DFT results

Ti$_5$Al (Cmmm, no. 65) by DFT (r2SCAN) => unit cell dimension a 4.073 angstrom, unit-cell edge length b 12.26 angstrom, c-axis lattice parameter 4.052 angstrom, mass density 4.373 g/cm³, mean nearest-neighbor separation 2.868 angstrom, mean bond length at the Al site for 12-fold coordination 2.872 angstrom
NaLiFe$_2$P$_2$ (P4mm, no. 99), selenium incorporated on the phosphorus sublattice (site 2 of 2), 1 of 8 replaced by DFT (r2SCAN) => unit cell dimension a 3.731 angstrom, c-axis lattice parameter 6.432 angstrom, average distance from the dopant site to its 4 nearest neighbors 2.312 angstrom, lattice volume change on a per-atom basis 0.636 %
barium stannate (BaSnO$_3$) (R$\bar{3}$, no. 148) by hybrid DFT (HSE06) => unit cell dimension a 5.677 angstrom, c-axis lattice parameter 17.32 angstrom, mass density 6.267 g/cm³, mean nearest-neighbor separation 2.168 angstrom, minimum atomic pair distance r$_{min}$ 2.075 angstrom [measured: BaSnO3 (cubic perovskite, Pm-3m): density 7.23 g/cm³ (calculated from measured lattice constant)]
TiNb$_5$Ge$_3$ (R3, no. 146) by DFT-PBEsol => unit cell dimension a 5.713 angstrom, c-axis lattice parameter 16.83 angstrom, mass density 7.649 g/cm³, mean nearest-neighbor separation 2.602 angstrom, mean bond length at the Nb site for 6-fold coordination 2.700 angstrom
D019 WIr$_3$, copper incorporated on the iridium sublattice, 1 of 18 replaced by DFT (r2SCAN) => unit cell dimension a 5.498 angstrom, c-axis lattice parameter 4.393 angstrom, average distance from the dopant site to its 12 nearest neighbors 2.723 angstrom, lattice volume change on a per-atom basis -0.497 %
PdAu$_8$ (I4/mmm, no. 139) by DFT (r2SCAN) => unit cell dimension a 8.679 angstrom, c-axis lattice parameter 4.110 angstrom, mass density 18.05 g/cm³, mean nearest-neighbor separation 2.870 angstrom, minimum atomic pair distance r$_{min}$ 2.861 angstrom
tetragonal LaVO4 (I41/amd), Ru substituting for V, 1 in 6 by DFT (r2SCAN) => unit cell dimension a 7.473 angstrom, c-axis lattice parameter 6.586 angstrom, average distance from the dopant site to its 4 nearest neighbors 1.816 angstrom, lattice volume change on a per-atom basis 0.848 %
La$_3$Cu$_2$Sn$_2$ (Immm, no. 71) by DFT (r2SCAN) => unit cell dimension a 4.464 angstrom, unit-cell edge length b 4.539 angstrom, c-axis lattice parameter 19.07 angstrom, mass density 6.713 g/cm³, mean nearest-neighbor separation 2.847 angstrom, minimum atomic pair distance r$_{min}$ 2.403 angstrom
K$_2$MgGeSe$_4$, (100) slab, ~12 Å thick, indexed on the ordered crystal's axes by DFT-PBEsol => unit cell dimension a 6.643 angstrom, unit-cell edge length b 7.936 angstrom, mean nearest-neighbor separation 2.638 angstrom, vertical distance between the top and bottom atoms 10.59 angstrom
SrPd4In (F-43m), Cu substituting for Pd, 1 in 16 by DFT (r2SCAN) => unit cell dimension a 7.660 angstrom, average distance from the dopant site to its 6 nearest neighbors 2.594 angstrom, lattice volume change on a per-atom basis -0.565 %
Ti2AlN (P63/mmc), Cl substituting for N, 1 in 8 by DFT (r2SCAN) => unit cell dimension a 3.009 angstrom, c-axis lattice parameter 13.71 angstrom, average distance from the dopant site to its 6 nearest neighbors 2.275 angstrom, lattice volume change on a per-atom basis 2.854 %
In$_4$Ga$_4$Se$_7$Te (P1, no. 1), cadmium incorporated on the indium sublattice (site 1 of 4), 1 of 8 replaced by rVV10 => unit cell dimension a 4.002 angstrom, unit-cell edge length b 6.987 angstrom, c-axis lattice parameter 16.90 angstrom, average distance from the dopant site to its 4 nearest neighbors 2.692 angstrom, lattice volume change on a per-atom basis -0.864 %
Ir$_5$Rh$_4$Co (P4/mmm, no. 123), silver incorporated on the iridium sublattice (site 2 of 3), x_Ag = 20% by DFT (r2SCAN) => unit cell dimension a 2.709 angstrom, c-axis lattice parameter 19.14 angstrom, average distance from the dopant site to its 12 nearest neighbors 2.785 angstrom, lattice volume change on a per-atom basis 2.597 %
BeAg2SnTe4 (I-42m) by DFT (r2SCAN) => unit cell dimension a 6.091 angstrom, c-axis lattice parameter 13.09 angstrom
W$_5$GeSi$_9$ (I4mm, no. 107), niobium incorporated on the tungsten sublattice (site 1 of 5), x_Nb = 10% by DFT (r2SCAN) => unit cell dimension a 3.227 angstrom, c-axis lattice parameter 39.42 angstrom, average distance from the dopant site to its 10 nearest neighbors 2.637 angstrom, lattice volume change on a per-atom basis 0.750 %
Nb$_3$Te (Pm$\bar{3}$n, no. 223) by DFT (r2SCAN) => unit cell dimension a 5.269 angstrom [measured: a = 5.261 Å]
MoPt$_6$Ni$_5$ (Cmmm, no. 65) by DFT (r2SCAN) => unit cell dimension a 3.822 angstrom, unit-cell edge length b 11.46 angstrom, c-axis lattice parameter 7.357 angstrom
carbon (C) (R$\bar{3}$m, no. 166) by r²SCAN+rVV10 => unit cell dimension a 2.455 angstrom, c-axis lattice parameter 20.45 angstrom
BaCaZn, (110) slab, ~11 Å thick by DFT-PBEsol => unit cell dimension a 5.463 angstrom, unit-cell edge length b 13.84 angstrom, mean nearest-neighbor separation 3.161 angstrom, vertical distance between the top and bottom atoms 8.908 angstrom
CaZrGeO5 (P-1) by DFT (r2SCAN) => unit cell dimension a 5.578 angstrom, unit-cell edge length b 5.791 angstrom, c-axis lattice parameter 7.469 angstrom
Ga$_3$Al$_4$P$_2$As$_5$ (R3m, no. 160) by DFT (r2SCAN) => unit cell dimension a 3.970 angstrom, c-axis lattice parameter 68.08 angstrom
cubic magnesium peroxide, germanium incorporated on the magnesium sublattice, 1 of 16 replaced by DFT (r2SCAN) => unit cell dimension a 4.869 angstrom, average distance from the dopant site to its 6 nearest neighbors 2.263 angstrom, lattice volume change on a per-atom basis 2.203 %
hexagonal LiO (P63/mmc), Au substituting for Li (site 2 of 2), 2.78% Au by hybrid DFT (HSE06) => unit cell dimension a 3.178 angstrom, c-axis lattice parameter 7.712 angstrom, average distance from the dopant site to its 6 nearest neighbors 2.342 angstrom, lattice volume change on a per-atom basis 5.104 %
V2AlF9 (P-3m1), Ti substituting for V, 1 in 6 by DFT (r2SCAN) => unit cell dimension a 5.343 angstrom, c-axis lattice parameter 6.566 angstrom, average distance from the dopant site to its 6 nearest neighbors 1.883 angstrom, lattice volume change on a per-atom basis 0.438 %
Mg2SiO4 (Fd-3m), Ir substituting for Si, 1 in 4 by DFT (r2SCAN) => unit cell dimension a 8.182 angstrom, average distance from the dopant site to its 4 nearest neighbors 1.931 angstrom, lattice volume change on a per-atom basis 4.539 %
Li2CoSnS4 (Pc), Bi substituting for Co, 1 in 4 by hybrid DFT (HSE06) => unit cell dimension a 6.524 angstrom, unit-cell edge length b 6.898 angstrom, c-axis lattice parameter 10.34 angstrom, average distance from the dopant site to its 4 nearest neighbors 2.675 angstrom, lattice volume change on a per-atom basis 3.865 %
Co$_2$AgCu (I4/mmm, no. 139), gold incorporated on the copper sublattice, 1 of 9 replaced by DFT-PBEsol => unit cell dimension a 3.584 angstrom, c-axis lattice parameter 7.774 angstrom, average distance from the dopant site to its 12 nearest neighbors 2.663 angstrom, lattice volume change on a per-atom basis 1.462 %
Pb$_4$SeTe$_3$ (Pm, no. 6) by DFT (r2SCAN) => unit cell dimension a 7.740 angstrom, unit-cell edge length b 4.467 angstrom, c-axis lattice parameter 8.040 angstrom
PtSSe (P3m1, no. 156) by r²SCAN+rVV10 => unit cell dimension a 3.639 angstrom, c-axis lattice parameter 20.96 angstrom
SrLaIr (P3m1, no. 156), yttrium incorporated on the lanthanum sublattice, 1 of 9 replaced by DFT-PBEsol => unit cell dimension a 4.188 angstrom, c-axis lattice parameter 6.743 angstrom, average distance from the dopant site to its 3 nearest neighbors 2.725 angstrom, lattice volume change on a per-atom basis -0.819 %
Ti$_4$Si$_2$CN (P$\bar{3}$m1, no. 164), germanium incorporated on the silicon sublattice, 1 of 8 replaced by DFT (r2SCAN) => unit cell dimension a 3.017 angstrom, c-axis lattice parameter 12.80 angstrom, average distance from the dopant site to its 12 nearest neighbors 2.854 angstrom, lattice volume change on a per-atom basis 0.484 %
C54-titanium disilicide, bismuth incorporated on the titanium sublattice, 1 of 12 replaced by DFT (r2SCAN) => unit cell dimension a 4.794 angstrom, unit-cell edge length b 8.374 angstrom, c-axis lattice parameter 8.702 angstrom, average distance from the dopant site to its 10 nearest neighbors 2.932 angstrom, lattice volume change on a per-atom basis 4.294 %